MACE-MPA-0 (machine-learned potential) run on PtRuMn6N2 (P4/mmm, No. 123) finished: atomic volume = 11.2 Å³ per atom
PET-OMat-S (machine-learned potential) run on Pd2Ir2GeSi (P3m1, No. 156) finished: min. optical phonon freq. at Γ (imag. as negative) = 94.56 cm-1
GGA-PBEsol run on NiMn2O3 (P-3m1, No. 164), -0.8% uniaxial strain along [0001] (remark: doubtful) finished: lattice parameter a = 3.076 angstrom, c-axis lattice parameter = 7.060 angstrom, calculated density = 6.215 g/cc, nearest-neighbor distance averaged over all atoms = 2.103 angstrom, shortest O–X distance (X in the first shell) = 2.075 angstrom, first-shell O bond distance (max.) = 2.187 angstrom
SevenNet-0 (machine-learned potential) run on V3MnNa2O8 (R3, No. 146) (remark: not the ground state; without LO-TO splitting) finished: highest optical phonon frequency at Γ = 647 cm-1
r²SCAN run on Cd3SeTe2 (P3m1, No. 156), P3m1 order with 17% unlike pairs (remark: doubtful: it includes the strain energy of another functional's geometry) finished: E_f = -0.60 eV per atom
GGA-PBEsol run on AuSbV2O7 (C2, No. 5), +3% biaxial strain in the (001) plane finished: first-shell Au bond distance (max.) = 2.014 angstrom, ε_⊥ (normal to the (001) plane) = -1.504 %
GGA-PBEsol run on B2 AlCo (Pm-3m, No. 221), +3% uniaxial strain along [111] finished: calculated band gap = 0.00 eV [experiment: unstrained AlCo (Pm-3m): band gap 0 eV (metallic, no gap)]
GGA-PBEsol run on In2Sn2Ni3 (C2/m, No. 12) finished: DOS near E_F (about ±0.2 eV) = 0.447 states/eV per atom
PW91 run on Zn3S2Se (P3m1) finished: hole effective mass (harmonic mean over directions) = 0.319 m_0
DFT-LDA run on NbHfO4 (P-4m2, No. 115) finished: DOS near E_F (about ±0.2 eV) = 0.646 states/eV per atom
rSCAN run on Ca2ZrTiO6 (P4/mmm) finished: calculated direct gap E_g,dir = 2.966 eV
GGA-PBEsol run on GaAlN2 (R-3m, No. 166), on the lattice of ScGaN2 finished: ε(0) = 327.7
GGA-PBEsol run on NiTiGeSi (Pm, No. 6), +1.6% biaxial strain in the (001) plane, other dimensions held finished: calculated band gap = 0.00 eV
HSE run on AlZnScO4 (R3m, No. 160) finished: calculated direct gap E_g,dir = 4.239 eV
GGA-PBE run on omega-Ta (P6/mmm, No. 191) finished: DOS near E_F (about ±0.2 eV) = 1.069 states/eV per atom, mean Fermi speed = 4.585 10⁵ m/s, elastic stiffness constant C11 = 286.4 GPa, elastic stiffness constant C12 = 174.3 GPa, elastic stiffness constant C13 = 82.24 GPa, elastic stiffness constant C33 = 427.2 GPa
PBE+D3(BJ) run on AgAlTe2 (I-42d), +0.75% biaxial strain in the (001) plane finished: hole effective mass (harmonic mean over directions) = 0.287 m_0, strain energy per atom = 0.440 meV atom⁻¹, ⟨σ_∥⟩ (tension positive) = 0.309 GPa
HSEsol run on Zr2SrBaO6 (Pmm2, No. 25), +1.5% biaxial strain in the (001) plane, other dimensions held finished: calculated band gap = 4.56 eV
GGA-PBEsol run on MgPtMnO4 (Imma), spins alternating (110) planes finished: calculated density = 7.059 g/cc, nearest-neighbor distance averaged over all atoms = 1.958 angstrom
GGA-PBE run on V2Mg4O9 (P-3c1, No. 165) finished: E_f = -2.53 eV per atom
PET-OMat-S (machine-learned potential) run on Nb6C5N (C2/m, No. 12) finished: atomic volume = 11.4 Å³ per atom
rev-vdW-DF2 run on SnCdS2 (P4/nmm, No. 129) finished: atomic volume = 29.5 Å³ per atom
HSE03 run on YCrAsS (P4/nmm), on the lattice of LaCrAsS finished: calculated band gap = 0.00 eV
DFT-LDA run on SnVAs2Cl2 (P2/m, No. 10) finished: calculated band gap = 0.00 eV
DFT-LDA run on GaP (R-3m, No. 166), at 8 GPa finished: min. optical phonon freq. at Γ (imag. as negative) = 59.64 cm-1, average high-frequency dielectric constant = 12.06, mean long-wavelength refractive index = 3.473 [experiment: GaP (F-43m) at ambient pressure: refractive index 3.02; GaP (cubic, F-43m) at ambient pressure: electronic permittivity 9.11]
GGA-PBE run on Zr5TaC4Si2 (P-3m1, No. 164) (remark: doubtful: it includes the strain energy of another functional's geometry) finished: E_f = -0.85 eV per atom
CHGNet 0.3.0 (machine-learned potential) run on WSiO4 (P-42_1m, No. 113) finished: elastic stiffness constant C44 = 60.00 GPa, polycrystalline Poisson's ratio ν (Hill average) = 0.343, longitudinal wave velocity of the polycrystalline aggregate = 6.598 km/s, polycrystalline transverse sound velocity = 3.227 km/s, elastic-constant Debye temperature T_D = 499.3 K
GGA-PBE run on Ti2ZrHf3N6 (Pm, No. 6), -0.75% biaxial strain in the (001) plane finished: DOS near E_F (about ±0.4 eV) = 0.367 states/eV per atom, strain energy per atom = 1.863 meV atom⁻¹, ⟨σ_∥⟩ (tension positive) = -3.520 GPa
DFT-LDA run on MoSnS2Se2 (P3m1, No. 156) (remark: doubtful) finished: DOS near E_F (about ±0.2 eV) = 0.230 states/eV per atom
r²SCAN run on MgS (P63mc) finished: atomic volume = 22.7 Å³ per atom [experiment: MgS (Fm-3m): volume 17.61 Å³/atom (diffraction)]
GGA-PBE run on CrWN2 (P-3m1, No. 164) finished: DOS near E_F (about ±0.2 eV) = 0.685 states/eV per atom, mean Fermi speed = 4.387 10⁵ m/s, spin polarization ratio near the Fermi energy = 2.37 %, max. atomic spin moment m_s = 0.093 Bohr magnetons
DFT-LDA run on θ-Al2O3 (C2/m), +1.5% shear strain between [010] and [100] finished: nearest-neighbor distance averaged over all atoms = 1.782 angstrom, shortest O–X distance (X in the first shell) = 1.754 angstrom, first-shell O bond distance (max.) = 1.989 angstrom
HSE03 run on Ge7Si5 (P3m1, No. 156) finished: calculated band gap = 0.99 eV